Q: What does r2SCANh give for Au2GaAlS4 (space group P2/m)?
A: The V/N is 20 Å3/atom.

Task: estimate the DFT (r2SCAN) result for YSb<sub>3</sub>Se<sub>6</sub> (space group P2<sub>1</sub>/c).
Answer: V/N 30 Å3/atom

Task: estimate the vdW-DF-cx result for Tl2S (space group P-3m1).
Answer: V/N 30 Å3/atom
Experiment gives Tl2S (P-3m1) a volume of 28.71 Å³/atom (diffraction).

Task: estimate the HSE06+D3 result for BaGeAs<sub>2</sub> (space group C2/c).
Answer: V/N 27 Å3/atom

Q: What does DFT (r2SCAN) give for TiZrPb<sub>2</sub>O<sub>6</sub> (space group P4mm)?
A: The V/N is 14 Å3/atom.

Task: estimate the DFT (r2SCAN) result for TaTiHf<sub>2</sub>Pb<sub>2</sub>SrKS<sub>12</sub> (space group Pm).
Answer: V/N 23 Å3/atom

Q: What does r2SCAN+rVV10 give for Ti3Ru3AsP2 (space group P3)?
A: The V/N is 14 Å3/atom.

Q: What does DFT (r2SCAN) give for Zr<sub>2</sub>ScN<sub>3</sub> (space group Immm)?
A: The V/N is 12 Å3/atom.

Task: estimate the DFT (r2SCAN) result for V<sub>2</sub>Ti<sub>4</sub>Bi<sub>3</sub>K<sub>3</sub>O<sub>18</sub> (space group P2).
Answer: V/N 13 Å3/atom

Task: estimate the r2SCAN+rVV10 result for CuTlS (space group P4/nmm).
Answer: V/N 20 Å3/atom

Task: estimate the DFT (r2SCAN) result for Al<sub>3</sub>Si<sub>2</sub> (space group R-3m).
Answer: V/N 15 Å3/atom

Task: estimate the DFT (PBEsol) result for BeY<sub>6</sub>I<sub>12</sub> (space group R-3).
Answer: V/N 37 Å3/atom

Task: estimate the r2SCAN+rVV10 result for rock-salt PbSe (space group Fm-3m).
Answer: V/N 29 Å3/atom
When it is measured, the volume is 28.67 Å³/atom (298 K, diffraction).

Task: estimate the DFT (r2SCAN) result for ScAu3 (space group I4/mmm).
Answer: V/N 18 Å3/atom

Q: What does r2SCAN+rVV10 give for ZnSrSiS<sub>4</sub> (space group P3<sub>1</sub>)?
A: The V/N is 23 Å3/atom.

Task: estimate the DFT (r2SCAN) result for Ir<sub>2</sub>Al<sub>2</sub>Sr<sub>4</sub>SbAsO<sub>6</sub> (space group P4mm).
Answer: V/N 16 Å3/atom

Task: estimate the DFT (r2SCAN) result for MnTe<sub>2</sub> (space group P-3m1).
Answer: V/N 27 Å3/atom
Experimentally, MnTe2 (Pa-3) has a volume of 27.89 Å³/atom (diffraction).

Q: What does DFT (r2SCAN) give for Mg4RhCu (space group P4/mcc)?
A: The V/N is 18 Å3/atom.

Task: estimate the SCAN result for CuGeSi<sub>3</sub> (space group P-3m1).
Answer: V/N 18 Å3/atom

Q: What does DFT (r2SCAN) give for YTlS<sub>2</sub> (space group R-3m)?
A: The V/N is 26 Å3/atom.

Task: estimate the r2SCAN+rVV10 result for 2H-MoSe<sub>2</sub>.
Answer: V/N 21 Å3/atom

Task: estimate the r2SCAN+rVV10 result for CoAsTe (space group P213).
Answer: V/N 18 Å3/atom

Q: What does r2SCAN+U give for BaCoS<sub>2</sub>O<sub>8</sub> (space group P-3)?
A: The V/N is 13 Å3/atom.

Task: estimate the hybrid DFT (HSE06) result for Ge<sub>13</sub>Se<sub>3</sub> (space group Pmma).
Answer: V/N 26 Å3/atom